First-principles data

zinc antimonide (ZnSb2) (space group No. 71), on the lattice of MgSb2; HSEsol+SOC; calculated bandgap 0.0 eV
tungsten molybdenum oxide (WMoO6) (space group No. 160); ωB97X; calculated bandgap 8.8 eV
Ag2HgSnSTe3 (space group No. 8); TM; calculated bandgap 0.4 eV
LiSbTe2 (space group No. 99); r2SCAN; calculated bandgap 0.2 eV
barium titanium sulfide (BaTiS3) (space group No. 167), on the lattice of BaHfS3; HSE06; calculated bandgap 0.8 eV; vs experiment: unstrained BaTiS3 (quasi-1D hexagonal, P63cm): band gap = 0.35 eV (polarised infrared transmission)
YSc2In3S6 (space group C2/m), on the lattice of YSc2In3Se6; B1WC; calculated bandgap 1.4 eV
L12 FePt3 (space group Pm-3m), +0.8% biaxial strain in the (001) plane; HSE06 (remark: not the ground state); calculated bandgap 0.0 eV
K2Na2OSe (space group No. 99), +1.6% biaxial strain in the (100) plane, other dimensions held; LDA; calculated bandgap 1.6 eV
ScPS2 (space group No. 8); HSE06; calculated bandgap 1.9 eV
RbTlGeCl5Br (space group Imm2); DD-RSH-CAM; calculated bandgap 4.1 eV
copper mercury gallium telluride (CuHg2GaTe4) (space group No. 8), on the lattice of CuHg2InTe4; HSE06; calculated bandgap 0.2 eV
Ru-Ni-Zn-Ga compound RuNiZnGa (space group No. 216); LAK; calculated bandgap 0.0 eV
BSiSbN4 (space group No. 146); DD-RSH-CAM; calculated bandgap 5.0 eV
Cd2Hg2Se3Te (space group No. 156); N12-SX; calculated bandgap 0.2 eV
Pt4GeSi (space group No. 99); LDA; calculated bandgap 0.0 eV
NaLiTeO4 (space group No. 82), +0.8% uniaxial strain along [110]; evGW0@r2SCAN; calculated bandgap 6.8 eV